First-principles data

- NiRu2Al3 [P-3m1]: MACE-MPA-0 (machine-learned potential) energy of formation -0.69 eV/atom
- hexagonal WSi2: PET-OMat-S (machine-learned potential) volume 13.6 Å³/atom; vs expt.: WSi2 (I4/mmm): volume 13.48 Å³/atom (diffraction)
- Ca2TiSnO6 [R3]: r²SCAN+rVV10 energy of formation -3.02 eV/atom
- Ga2TeSe [Cm], sheet, 2 layers: LDA (remark: doubtful) ionization energy 5.25 eV
- Ge2N2O [Cc]: SevenNet-0 (machine-learned potential) volume 13.7 Å³/atom; vs expt.: Ge2N2O (Cmc21): volume 13.68 Å³/atom (diffraction)
- VAsO5 [Pmn2_1]: optB88-vdW (remark: doubtful: it includes the strain energy of another functional's geometry) energy of formation -1.66 eV/atom
- SnMoS2Se2 [Pm], free-standing 2D crystal, 2 monolayers: PBEsol density of states within about 0.2 eV of the Fermi level 0.362 states/eV per atom
- 2H-TaS2 [P6_3/mmc]: vdW-DF-cx calculated band gap 0.00 eV
- Hf6NiSb2 [P31m], In-for-Sb substitution, 1/6 substitution: PET-MAD-S 1.6 (machine-learned potential) substitution energy 1.22 eV
- zincblende SiGe(110), slab thickness 7.9 Å, H-passivated: HSE06 electron affinity 3.08 eV
- Pt2PdNiSi4 [Pm]: PBE lattice constant a 5.491 Å, lattice constant b 3.544 Å, lattice constant c 5.975 Å
- ZrTiSi4(010) [Amm2], 5.4 Å thick film: PBE work function 4.37 eV
- Hf2ZrSSe5 [Cm]: r²SCAN+D3(BJ) hole mass (harmonic mean over directions) 0.603 m_e
- Al7P2As5 [R3m], S substituting for As (site 4 of 5), 1 in 15: PBE+D3(BJ) (remark: doubtful) net spin moment of the cell 0.111 μB, largest spin moment on one atom 0.008 μB
- Bi3SbSe3Te3, free-standing 2D crystal: r2SCAN hole mass (harmonic mean over directions) 0.489 m_e
- ScTaB4 [Pmmm], Zr substituting for Sc, 1 in 4: PBEsol lattice constant a 3.092 Å, lattice constant b 3.367 Å, lattice constant c 5.368 Å, mean distance from the doped site to its 12 nearest neighbours 2.472 Å, change in volume per atom 0.731 %